## CaZnSe2 (I-42d)
r²SCAN results
formation energy per atom: -1.4 eV atom⁻¹

## Sr4Ti3O10 (I4/mmm), at 3 GPa
r²SCAN results
relative change in volume ΔV/V_0: -1.754 %

## C4H8Cl2N8Zn (P21/c), at 6 GPa
HSE06+D3(BJ) results
effective mass of electrons: 1.85 m₀

## orthorhombic Ni₃Fe (Pmmm, orthorhombic)
LDA results
volume per atom: 10 Å³/atom
measured: Ni3Fe (Pm-3m): volume = 11.14 Å³/atom (diffraction)